DFT results

| formula | space group | expt. | functional | result |
|---|---|---|---|---|
| paratellurite (TeO2) | - | a = 4.79 Å (α (paratellurite), single crystal) | r2SCAN | unit-cell edge length a 4.842 Å; c lattice constant 7.697 Å |
| rhombohedral Bi | - | a = 4.535, c = 11.814 Å (A7, hexagonal axes) | revTPSS | unit-cell edge length a 4.543 Å; c lattice constant 11.672 Å |
| B2 LuIr | #221 | a = 3.33 Å (diffraction) | r²SCAN+D4 | unit-cell edge length a 3.325 Å |
| hcp Dy | P63/mmc | a = 3.592, c = 5.652 Å (hcp, 298 K, average of several determinations) | PBE+D3 | unit-cell edge length a 3.551 Å; c lattice constant 5.549 Å |
| Cl5 Hg7 In1 S6 | #2 | - | PBEsol | unit-cell edge length a 7.382 Å; lattice parameter b 10.523 Å; c lattice constant 13.733 Å; interaxial angle alpha 109.34 °; β angle 105.23 °; lattice angle γ 93.26 ° |
| Ba1 In2 O4 | #14 | - | MS2 | unit-cell edge length a 10.411 Å; lattice parameter b 5.847 Å; c lattice constant 14.464 Å; β angle 110.04 ° |
| HgF | I4/mmm | a = 3.66, c = 10.9 Å (calomel type (D3_1)) | AM05 | unit-cell edge length a 3.802 Å; c lattice constant 10.800 Å |
| Rh3 Sc1 | #221 | a = 3.903 Å (polycrystal) | r²SCANh | unit-cell edge length a 3.883 Å |
| kosmochlor (NaCrSi2O6) | - | a = 9.579, b = 8.722, c = 5.267 Å (single crystal, 297 K, single-crystal X-ray diffraction, on the paper's own axes) | B3LYP | unit-cell edge length a 9.683 Å; lattice parameter b 8.780 Å; c lattice constant 5.331 Å; β angle 108.15 ° |
| Ba2 O15 P5 Rb1 | #7 | - | vdW-DF2 | unit-cell edge length a 8.863 Å; lattice parameter b 7.451 Å; c lattice constant 14.124 Å; β angle 128.39 ° |
| L21 Ni2NbSn | - | a = 6.16 Å (experimental value quoted from Boff 1996) | HSEsol | unit-cell edge length a 6.080 Å |
| orthorhombic VIr | - | a = 5.791, b = 6.756, c = 2.796 Å (diffraction, on the paper's own axes) | r²SCAN+rVV10 | unit-cell edge length a 5.729 Å; lattice parameter b 6.707 Å; c lattice constant 2.803 Å |
| Ag1 Cs2 F4 | #64 | - | PBEsol | unit-cell edge length a 14.212 Å; lattice parameter b 6.388 Å; c lattice constant 6.388 Å |
| B2 ScAl | #221 | a = 3.388 Å | HSE06+D3 | unit-cell edge length a 3.304 Å |
| Cl3 Zr1 | #193 | a = 6.384, c = 6.134 Å (powder, Guinier X-ray diffraction) | PBE | unit-cell edge length a 7.260 Å; c lattice constant 6.074 Å |
| LaFeO3 perovskite | #62 | a = 5.56, b = 7.85, c = 5.56 Å (orthorhombic perovskite, 300 K, Pnma setting, neutron powder diffraction, on the paper's own axes) | revPBE+D3 | unit-cell edge length a 5.613 Å; lattice parameter b 7.854 Å; c lattice constant 5.536 Å |
| orthorhombic Cs2SO4 | - | a = 6.26 Å (oP28, on the paper's own axes) | SCAN | unit-cell edge length a 8.257 Å; lattice parameter b 6.230 Å; c lattice constant 10.890 Å |
| Mg3 N4 Si1 Sr1 | #88 | a = 11.495, c = 13.512 Å (293 K, diffraction) | PBE0 | unit-cell edge length a 11.504 Å; c lattice constant 13.517 Å |
| Mg3 Sb2 | #164 | a = 4.564, c = 7.231 Å (polycrystal, powder X-ray diffraction) | revPBE | unit-cell edge length a 4.633 Å; c lattice constant 7.320 Å |
| santarosaite (CuB2O4) | - | a = 11.506, c = 5.644 Å (tetragonal) | HSEsol | unit-cell edge length a 11.404 Å; c lattice constant 5.583 Å |
| KBO2 | R-3c | a = 12.77, c = 7.35 Å | LDA | unit-cell edge length a 12.522 Å; c lattice constant 6.956 Å |
| Ga3 Sc5 | #193 | a = 8.067, c = 6.036 Å (Si3Mn5 type) | r²SCAN0 | unit-cell edge length a 8.073 Å; c lattice constant 5.995 Å |
| Cl1 H4 N1 | #215 | - | BEEF-vdW | unit-cell edge length a 3.950 Å |
| Ba3 Bi2 O9 Te1 | #165 | a = 6.183, c = 14.864 Å (diffraction) | RPBE | unit-cell edge length a 6.314 Å; c lattice constant 15.273 Å |
| Al1 Au2 Hf1 | #225 | a = 6.55 Å (Cu2AlMn type, from two-phase alloy of this nominal composition, X-ray powder diffraction) | revTPSS | unit-cell edge length a 6.539 Å |
| La3LuSe6 | Pnnm | a = 14.62, b = 17.574, c = 4.154 Å (single crystal, 193 K, single-crystal X-ray diffraction, on the paper's own axes) | revPBE+D3 | unit-cell edge length a 14.524 Å; lattice parameter b 17.448 Å; c lattice constant 4.124 Å |
| Br9 Cs3 Sb2 | #164 | a = 7.902, c = 9.712 Å (layered vacancy-ordered perovskite, 300 K, powder XRD) | PBE | unit-cell edge length a 8.151 Å; c lattice constant 9.960 Å |
| L12 TmIn3 | - | a = 4.549 Å (diffraction) | HSE06 | unit-cell edge length a 4.592 Å |
| graphite (C) | P63/mmc | a = 2.46, c = 6.73 Å (graphite) | rVV10 | unit-cell edge length a 2.469 Å; c lattice constant 6.711 Å |
| chalcopyrite CdGeAs2 | - | a = 5.93, c = 11.22 Å (experimental value quoted from earlier work) | HSEsol | unit-cell edge length a 5.914 Å; c lattice constant 11.223 Å |
| Eu3S4 | I-43d | a = 8.527 Å (diffraction) | revPBE+D3 | unit-cell edge length a 8.420 Å |
| Tl2S | R3 | a = 12.12, c = 18.175 Å (carlinite) | r²SCAN-L | unit-cell edge length a 12.428 Å; c lattice constant 19.120 Å |